Compound & Symmetry & System & Theory & VBM depth below vacuum [eV] & experiment \\
\hline
hexagonal GaInO₃ & P6₃/mmc & (101̄0) surface plane, 11.5 Å film & HSE06@PBE & 7.28 & - \\
GaAlN2 & P4/mmm & (110) surface, 8.3 Å film & HSE06@PBE & 5.10 & - \\
NbO₄Y & P2₁ & (001) surface plane, 10.6 Å film & PBE & 3.50 & - \\
perovskite LaO₃Sc & - & (100) surface plane, 5.8 Å film & PBEsol & 5.38 & - \\
KNbS₂ & P6₃/mmc & (112̄0) surface plane, 6.8 Å film & PBE & 2.13 & - \\
C₃Si & R3m & (112̄0) surface plane, 5.6 Å film & PBE+D3(BJ) & 4.92 & - \\
Si & - & (001) surface plane, 4.1 Å film, hydrogen-capped & PBE & 5.57 & - \\
InAl2P3 & P3m1 & (11-20) surface, 8.0 Å film & HSEsol & 6.08 & - \\
chalcopyrite AgGaS₂ & - & (110) surface plane, 6.0 Å film & rev-vdW-DF2 & 6.13 & - \\
BiSb₃Se₄Te₂ & - & atomically thin sheet & PBE0@PBE & 6.25 & - \\
ordered Mg₀.₆Zn₀.₄O & C2/m & (100) surface plane, 17.3 Å film & r2SCAN & 5.02 & - \\
AlAs₂Ga₂P & Imm2 & (010) surface plane, 6.0 Å film & SCAN & 5.39 & - \\
CdSiNSb & P3m1 & (11-20) surface, 3.9 Å film & r2SCAN & 5.08 & - \\
SiGe2N4 & P21/m & (010) surface, 7.6 Å film & PBEsol & 5.94 & - \\
ordered AlP₀.₆As₀.₄ & Imm2 & (100) surface plane, 7.9 Å film & PBE+D3(BJ) & 5.48 & - \\
α-GeSe & Pnma & atomically thin sheet, 1 layer & LDA & 4.81 & GeSe (orthorhombic (GeS-type, Pnma)): ionisation energy 5.47 eV (photoemission) \\